| Crystal | Space group | Functional | Cell volume per atom [Å³/atom] | measured |
|---|---|---|---|---|
| orthorhombic ordered Cu₂MgSi₀.₅Ge₀.₅Se₄ | Amm2, #38 | r²SCAN | 22.3 | - |
| tetragonal RbF₂ | I4/mmm, #139 | PET-MAD-S 1.6 (machine-learned potential) | 19.1 | - |
| rhombohedral germanium | R3̄m, #166 | PBEsol | 19.0 | Ge (Fd-3m): volume 22.63 Å³/atom (298 K, diffraction) |
| monoclinic tin carbide | P2/m, #10 | PET-OMat-S (machine-learned potential) | 23.6 | - |
| AuZnGe | F-43m | r²SCAN | 18.7 | - |
| cubic Sr₃GaO | Pm3̄m, #221 | HSE06 | 27.1 | - |
| orthorhombic GaAl₂PSb₂ | Imm2, #44 | PBEsol | 25.8 | - |
| Ca4SnGeTe6 | C2/m | LDA | 29.8 | - |
| orthorhombic Hg₃STe₂ | Imm2, #44 | r2SCAN+D4 | 31.7 | - |
| hexagonal Sc₂CS | P6₃/mmc, #194 | r²SCAN | 15.3 | - |
| rhombohedral V₃Mo₃Si₂ | R32, #155 | r2SCAN+D3(BJ) | 13.4 | - |
| Mg2CdZnO4 | Cm | HSE06 | 12.9 | - |
| cubic TiMnCoGe | F4̄3m, #216 | SOGGA | 11.8 | - |
| L12 TiCo₃ | - | MACE-MPA-0 (machine-learned potential) | 11.7 | volume 11.38 Å³/atom (diffraction) |
| TiRuAl2 | F-43m | MACE-MPA-0+D3(BJ) (machine-learned potential) | 14.3 | - |
| orthorhombic Sr₄Cu₄BiSb₃ | Imm2, #44 | PET-OMat-S (machine-learned potential) | 26.9 | - |
| monoclinic Pd₅Se | C2/m, #12 | PBEsol | 14.9 | - |
| monoclinic Bi₅Sb₃S₁₂ | Pm, #6 | rev-vdW-DF2 | 24.7 | - |
| Rh2Au3Zn4 | P-3m1 | r²SCAN | 14.7 | - |
| tetragonal NdCuAl₃ | I4mm, #107 | PBEsol | 18.5 | - |
| monoclinic Ba₂ZnAsSb | P2₁/m, #11 | PBEsol | 33.7 | - |
| triclinic Zn₃As₂O₈ | P1̄, #2 | PBEsol+U | 12.2 | Zn3As2O8 (P21/c): volume 13.25 Å³/atom (diffraction) |
| monoclinic TaNbSnO₆ | Cm, #8 | PBEsol | 14.4 | - |
| Hf2Pt2GaBi | I-42d | PET-OMAD-S (machine-learned potential) | 20.7 | - |